First-principles data

rock-salt LiBr was studied in GGA-PBE (remark: without LO-TO splitting), where its ω_max(Γ) equals 142 1/cm. In the lab, LiBr (Fm-3m) shows a highest zone-centre phonon of 171 cm⁻¹ (film, 295 K, far-infrared transmission minimum).